Simulation summary

2H-tin(IV) sulfide (P3̄m1), sheared by +2.25% between the [0001] and [112̄0] axes; r2SCAN+D3(BJ) (remark: without LO-TO splitting); highest zone-center phonon 345 cm-1 [expt.: unstrained SnS2 (P-3m1): highest zone-centre phonon 339 cm⁻¹ (single crystal, room-temperature far-infrared reflectivity)]